Computed values

We ran evGW0@r²SCAN on SrSe in R3m and found that its calculated band gap is 3.82 eV. Experimentally, SrSe (NaCl type, Fm-3m) has an optical gap of 3.73 eV (300 K, absorption edge).
We ran HSE06 hybrid DFT on rhombohedral B7P2As3Sb2 in R3m, no. 160 (under biaxial strain of +1.2% in the (11-20) plane) and found that its calculated band gap is 0.87 eV.
When tetragonal TaTiSi in I4/mmm, no. 139 (at the lattice parameters of ZrTiSi) is calculated with HSE06 hybrid DFT, the calculated band gap is 0.00 eV.
We ran HSE06 hybrid DFT on hexagonal ZrMo2C in P63/mmc, no. 194 and found that its calculated band gap is 0.00 eV.
When Ba2ZrSnO6 in Fm-3m is calculated with DD-RSH-CAM, the calculated band gap is 7.04 eV. Experiment gives BaZr0.5Sn0.5O3 (alloy, Pm-3m) a band gap of 4.2 eV (UV-vis diffuse reflectance at room temperature).
When tetragonal MnFeO2 in P4/mmm, no. 123 is calculated with vdW-DF-cx, the calculated band gap is 0.00 eV.
We ran HSE06+D3(BJ) on rhombohedral BaPbI in R-3m, no. 166 (+3% axial strain along [11-20] at fixed cross-section) and found that its calculated band gap is 0.00 eV.
We ran HISS on orthorhombic WNi2 in Cmcm, no. 63 and found that its calculated band gap is 0.00 eV.
When cubic CsGaH4 in F-43m, no. 216 is calculated with HISS, the calculated band gap is 6.30 eV.
When monoclinic ordered WSe0.25Te1.75 in Cm, no. 8 (+0.8% uniaxial deformation along [001]) is calculated with HSE06 hybrid DFT, the calculated band gap is 1.17 eV.
We ran HSE03 on orthorhombic ZrPtNiCu in Pmmm, no. 47 and found that its calculated band gap is 0.00 eV.
We ran HSE06 hybrid DFT on rhombohedral Zn2AgB in R3m, no. 160 and found that its calculated band gap is 0.00 eV.
When half-Heusler ZrPdSn (under biaxial strain of -1% in the (111) plane) is calculated with GW (G0W0 from PBEsol), the calculated band gap is 0.66 eV.
When BaTeSe2 in P4mm (-2% biaxial strain in the (001) plane) is calculated with WC, the calculated band gap is 0.00 eV.
When orthorhombic MgCd2SSe2 in Immm, no. 71 is calculated with HSE06 hybrid DFT, the calculated band gap is 1.10 eV.
When orthorhombic Cs2AuBr in Cmcm, no. 63 (at the lattice parameters of Cs2AuCl) is calculated with DFT (PBEsol), the calculated band gap is 0.47 eV.